formula & symmetry & system & method & remark & result & measured \\
\hline
LiAgPb2Te2F2 & P-4m2 & - & PET-MAD-S 1.6 (machine-learned potential) & - & mean atomic volume 22.5 Å³/atom & - \\
cubic MoCr4Al & F-43m & uniaxial [110] strain of +0.75% & PBEsol+DMFT & - & largest long-lived d-shell local moment in the paramagnetic state 0.153 Bohr magnetons; largest instantaneous d-shell magnetic moment 1.943 Bohr magnetons; ratio of the quasiparticle effective mass to the band mass 1.228 & - \\
tetragonal CaPt2AlSi & P4/nmm & - & PET-MAD-S 1.6 (machine-learned potential) & - & mean atomic volume 18.0 Å³/atom & - \\
orthorhombic ordered Ba0.25Ca0.75S & Cmmm & - & r²SCAN & - & transverse sound velocity vt of the polycrystalline aggregate 3.396 km s⁻¹; θD from the mean sound velocity 379.7 K & - \\
orthorhombic strontium arsenide & Fdd2 & - & optB88-vdW & - & E_form -1.25 eV atom⁻¹ & Sr3As2 (phase not stated): formation enthalpy -147.3 kcal/mol (298 K) \\
NaBiS2 & R-3m & - & PBEsol+D3 & - & calculated Eg 1.42 eV & NaBiS2 (alloy, Fm-3m): band gap 1.4 eV (nanostructure, optical absorption) \\
D019 Mn3Ge & - & uniaxial [0001] strain of +0.75% & LAK & - & DOS near EF (about ±0.2 eV) 0.670 states/eV per atom; spin polarisation near the Fermi level -40.41 %; largest on-site spin moment 3.639 Bohr magnetons & unstrained Mn3Ge (D0_19, P63/mmc): ordered moment 2.4 μB (for Mn, 77 K, composition Mn3.4Ge) \\
Zn2Pb3SnS6 & P3m1 & - & PET-OMAD-S (machine-learned potential) & - & E_form -0.49 eV atom⁻¹ & - \\
tetragonal La3CuN3 & P4/mmm & - & MACE-MPA-0 (machine-learned potential) & - & E_form -1.16 eV atom⁻¹ & - \\
calcite-type manganese(II) carbonate & - & +2% [0001] uniaxial strain, lateral dimensions fixed & r²SCAN & doubtful & directional harmonic mean hole mass ⟨1/mh*⟩⁻¹ 3.227 m0 & - \\
orthorhombic Mg3VO4 & Cmmm & - & SevenNet-0 (machine-learned potential) & - & mean atomic volume 9.9 Å³/atom & - \\
Pd3TeSe5 & R3 & - & r2SCAN-L & - & mean atomic volume 21.6 Å³/atom & - \\
trigonal ordered GeS0.2SeTe0.8 & P3m1 & - & vdW-DF-C09 & - & DOS near EF (about ±0.4 eV) 0.463 states/eV per atom & - \\
C2N4O4S3 & C2/c & - & r²SCAN & - & CBM effective mass 3.36 m0 & - \\
ScAuSn & Pnma & - & revTPSS & - & DOS near EF (about ±0.4 eV) 0.577 states/eV per atom & - \\
NiSi2P3 & Imm2 & +3% uniaxial strain along [001] & r²SCAN & - & mean atomic volume 17.3 Å³/atom & - \\
hexagonal MnCo7 & P-6m2 & - & PBEsol & doubtful & mean atomic volume 10.3 Å³/atom & - \\
tetragonal Mn2FeSi & P4/mmm & - & PBEsol+DMFT & - & largest long-lived d-shell local moment in the paramagnetic state 1.846 Bohr magnetons; largest instantaneous d-shell magnetic moment 2.558 Bohr magnetons & - \\
monoclinic ordered Ga0.5Al0.5P0.5Sb0.5 & P2/m & - & PBEsol & - & min. optical phonon freq. at Γ (imag. as negative) 13.75 cm^-1 & - \\
orthorhombic Zr3Al4 & Immm & - & r²SCAN & - & mean atomic volume 18.9 Å³/atom & - \\
monoclinic Sr2SiCN4 & C2/m & (001) biaxial strain, ε∥ = -2.4%, ε⊥ = 0 & r²SCAN & - & CBM effective mass 0.57 m0 & - \\
cubic Pb2MnReO6 & Fm-3m & - & PBEsol & doubtful & net magnetic moment μ 0.20 Bohr magnetons per atom & - \\
Hf2Ir & I4/mcm & - & r2SCAN+rVV10 & - & DOS near EF (about ±0.2 eV) 0.813 states/eV per atom & - \\
tetragonal selenium(IV) oxide & P42/mbc & uniaxial [100] strain of -3.6% & rev-vdW-DF2 & - & strong-absorption edge at α = 10 × 10⁴ cm⁻¹ 3.741 eV; R(589 nm) 16.43 %; 589 nm refractive index 2.363; optical constant k at λ = 589 nm 0.000; 193 nm refractive index 1.521; optical constant k at λ = 193 nm 1.422 & unstrained SeO2 (P42/mbc): refractive index 1.76 (at 589 nm) \\